Measurements on Mn3GaN (Pm-3m) find a volume of 11.85 Å³/atom (diffraction). According to r²SCAN, cubic Mn$_{3}$GaN [#221] has a cell volume per atom of 12.7 Å³ per atom. At the r²SCAN level, the (10-1) surface of Ca2As3 [P2/c] shows a surface energy σ of 0.57 J/m². According to r²SCAN, the (331) surface of WTc2Si [Fm-3m] has a surface energy σ of 2.94 J/m². At the r2SCAN+DMFT at 600 K with J = 0.38 eV and a fixed double counting, paramagnetic level, orthorhombic CrMnB$_{2}$ [#38] (j: 0.38, double counting: fixed, bands: r2scan, kelvin: 600) shows a band gap of the paramagnetic state from DMFT of 0.0 eV, a m*/m$_{DFT}$ from DMFT of 1.42, a Sommerfeld constant per formula unit calculated within DMFT of 13.9 mJ/(mol K²), a DMFT long-time local moment along one axis in the paramagnetic state, maximum over sites of 0.47 Bohr magnetons and a largest DMFT instantaneous on-site magnetic moment (z component) of 1.78 Bohr magnetons.